Computed values

Calculations on Mg(ClO₄)₂ in P2₁/c, No. 14 with PBEsol, Reuss's bound at 300 K yield a Reuss bulk modulus at 300 K by PBEsol of 23.1 GPa.
Calculations on MgThF₆ in Fm3̄m, No. 225 with PBE0 yield a theoretical band gap of 9.93 eV.
Calculations on Li₁₁O₂Br₇ in I4/mmm, No. 139 with PBE yield a net moment of 0.00 μB/atom.
With r²SCAN+U, we obtain for Ba2ZrMoO6 in P42/mmc a largest altermagnetic splitting of 0.21 eV, a mean altermagnetic splitting of 0.048 eV and a lead of the best altermagnetic order over the best other of 8.9 meV per magnetic atom.
Calculations on Na₄Ni₃FeO₈ in R3̄m, No. 166 with r²SCAN+U yield an energy of formation of -1.44 eV/atom.
Calculations on La₂NiVO₆ in P2₁/c, No. 14 with r2SCAN yield a theoretical least direct gap of 0.56 eV.
Calculations on CrTiF₆ in Imma, No. 74 with r²SCAN+U yield a net moment of 0.50 μB/atom.
With r2SCAN, we obtain for LuHO in F4̄3m, No. 216 an energy of formation of -2.46 eV/atom.
Calculations on K₃MnBr₅ in P6₃/mcm, No. 193 with r²SCAN+U+rVV10 yield a volume of 29.8 Å³/atom.
With r2SCAN, we obtain for Na₂Fe₂OSe₂ in I4/mmm, No. 139 a largest atomic moment of 3.22 μB, a magnetisation of 0.00 T and a lead of parallel spins over the best other order of -33 meV per magnetic atom. Measurements on it find an ordered moment of 3 μB (powder, for Fe, 57Fe Mössbauer hyperfine field extrapolated to 0 K).
With r²SCAN+rVV10, we obtain for Pd2As in P-62m a bulk modulus of 162 GPa.
With r²SCANh, we obtain for SrBe₃O₄ in P6̄2c, No. 190 a theoretical band gap of 5.48 eV.